TiRh intermetallic in No. 10 / r²SCAN / density of states within about 0.2 eV of the Fermi level: 0.865 states/eV per atom
NiRh5 intermetallic in No. 187 / GGA-PBEsol (remark: doubtful) / magnetic moment: 0.14 μB per atom
ordered GaTe0.25S0.75 in No. 156 / vdW-DF2 / calculated band gap: 0.00 eV
rubidium aluminum fluoride RbAlF4 in No. 123 / GGA-PBEsol / volume: 14.2 Å³ per atom; vs observed: volume 14.07 Å³/atom (diffraction)
Nb2Ga in I4/mmm / GGA-PBEsol / formation energy: -0.22 eV per atom
epsilon-InSe / PET-OMat-S+D3(BJ) (machine-learned potential) / mean lattice thermal conductivity at 300 K: 6.926 W/(m K) / lattice thermal conductivity across the c axis at 300 K: 9.778 W/(m K) / lattice thermal conductivity along the c axis at 300 K: 1.223 W/(m K) / mean lattice thermal conductivity at 300 K with a single isotope of each element: 7.050 W/(m K); vs observed: InSe (γ, R3m): thermal conductivity 1.74 W/(m K) (along c), thermal conductivity 8.5 W/(m K) (in the basal plane), thermal conductivity 0.76 W/(m K) (along c)
A15 Ta3Sn, -1% strain applied along the [111] axis / LDA / calculated band gap: 0.00 eV; vs observed: unstrained Ta3Sn (A15, Pm-3n): band gap 0 eV (a metal, no gap)
CuTlI4 in I-4 / GGA-PBEsol / electron effective mass: 0.20 electron masses